formula & symmetry & system & method & remark & highest-frequency Γ mode without LO–TO splitting [1/cm] & experiment \\
\hline
ruthenium metal & - & pressurized to 8 GPa & WC & without LO-TO splitting & 282 & - \\
zinc-blende InP & F-43m & -1% uniaxial strain along [111] & GFN1-xTB (tight binding) & without LO-TO splitting & 337 & unstrained InP (zinc blende, F-43m): highest zone-centre phonon 302 cm⁻¹ (confocal micro-Raman) \\
cubic ordered Al0.75Ga0.25N & No. 221 & pressurized to 16 GPa & PET-OMat-S (machine-learned potential) & without LO-TO splitting & 725 & - \\
monoclinic ordered Sc0.5Ga0.25Al0.25N & No. 8 & - & DFT-PBE & without LO-TO splitting & 670 & - \\
rhombohedral HfZr2Ta2N5 & No. 166 & - & PET-MAD-S 1.6 (machine-learned potential) & without LO-TO splitting & 543 & - \\
rock-salt NaBr & Fm-3m & +2.4% biaxial strain in the (001) plane, other dimensions held & DFT-PBE & without LO-TO splitting & 129 & NaBr (Fm-3m): highest zone-centre phonon 135 cm⁻¹ (film, far-infrared transmission) \\
tetragonal Sc3InAl2N6 & No. 99 & biaxially strained by -0.8% in the (001) plane & PET-MAD-S 1.6 (machine-learned potential) & without LO-TO splitting & 806 & - \\
2H-silicon carbide & - & biaxially strained by +1.5% in the (0001) plane & DFT-PBE & without LO-TO splitting & 813 & unstrained SiC (3-layer polytype, F-43m): highest zone-centre phonon 795 cm⁻¹ (Raman) \\